formula & space group & case & method & V/N [Å^3/atom] & experimental value \\
\hline
Lu2UO6 & C2/c & - & r2SCAN meta-GGA & 12 & - \\
Zn$_3$Co & I4/mmm, #139 & - & r2SCAN meta-GGA & 13 & - \\
Y$_2$CTe & R$\bar{3}$m, #166 & - & r2SCAN+rVV10 & 22 & - \\
Y4P2S & R-3m & - & r2SCAN meta-GGA & 25 & - \\
lithium aluminum selenide & P$\bar{4}$m2, #115 & - & r2SCAN+rVV10 & 23 & - \\
Cu$_3$Ag$_3$SrBa$_2$Si$_3$Te$_{12}$ & P1, #1 & - & r2SCAN meta-GGA & 32 & - \\
PbGeTeSe & Pmn2$_1$, #31 & - & r2SCAN+rVV10 & 28 & - \\
Bi$_2$Ca$_{11}$O$_{11}$ & Pmna, #53 & - & rev-vdW-DF2 & 16 & - \\
nitric acid monohydrate & R$\bar{3}$, #148 & - & r2SCAN+rVV10 & 9 & (H3O)NO3 (Pna21): volume = 9.20 Å³/atom (diffraction) \\
C40 vanadium disilicide & P6$_2$22, #180 & - & r2SCAN meta-GGA & 12 & volume = 12.82 Å³/atom (diffraction) \\
NbSiO4 & I41/amd & - & HSE06 hybrid DFT & 11 & - \\
Bi$_2$Se$_2$Cl$_7$ & P4/n, #85 & - & r2SCAN+D4 & 26 & - \\
Sc$_7$B$_{10}$S$_2$ & P$\bar{6}$m2, #187 & - & r2SCAN meta-GGA & 12 & - \\
Pd$_6$CeO$_8$ & Cmmm, #65 & - & r2SCAN meta-GGA & 13 & - \\
brannerite-type magnesium metavanadate & C2/m, #12 & - & r2SCAN meta-GGA & 11 & volume = 11.28 Å³/atom (diffraction) \\
lanthanum oxyiodide & P4/nmm, #129 & - & r2SCAN+rVV10 & 26 & volume = 26.12 Å³/atom (diffraction) \\
PtTiSi & Pnma, #62 & non-spin-polarized & HSE06 hybrid DFT & 15 & - \\
germanium disulfide & P4$_2$/nmc, #137 & - & r2SCAN+rVV10 & 22 & GeS2 (I-42d): volume = 22.88 Å³/atom (diffraction) \\
K₂ZnSiS₄ & C2/c, no. 15 & - & HSE06 hybrid DFT & 27 & - \\
Bi$_2$DyCsSe$_5$ & Pnma, #62 & - & r2SCAN+rVV10 & 31 & - \\
Bi$_5$NiSrLi$_3$ & P4/nmm, #129 & - & r2SCAN+rVV10 & 26 & - \\
CuCsS$_2$ & Cmcm, #63 & - & r2SCAN meta-GGA & 34 & - \\
Al$_4$MgSiP$_6$ & P2$_1$, #4 & - & r2SCAN meta-GGA & 21 & - \\
MoWSe$_4$ & P$\bar{6}$m2, #187 & - & HSE06+D3 & 19 & - \\
Ru$_3$ScLu$_4$ & P4/mmm, #123 & - & r2SCAN meta-GGA & 21 & - \\
YSnSe3 & Imm2 & - & r2SCAN meta-GGA & 29 & - \\
GaMg$_3$N$_3$ & R3m, #160 & - & r2SCAN meta-GGA & 12 & - \\
Ti$_2$Cu$_3$Na$_6$GeO$_{12}$ & C2/m, #12 & - & r2SCANh & 10 & - \\
Sc2Ga3O6H(OH) & P2/m & - & HSE06 hybrid DFT & 14 & - \\
V6ON5 & P-62m & - & DFT (PBEsol) & 8 & - \\
ZnIr$_2$Ti & Fm$\bar{3}$m, #225 & - & HSE06 hybrid DFT & 14 & - \\
InSc$_2$Cu$_3$O$_6$ & P6$_3$/mcm, #193 & - & r2SCAN+U & 13 & - \\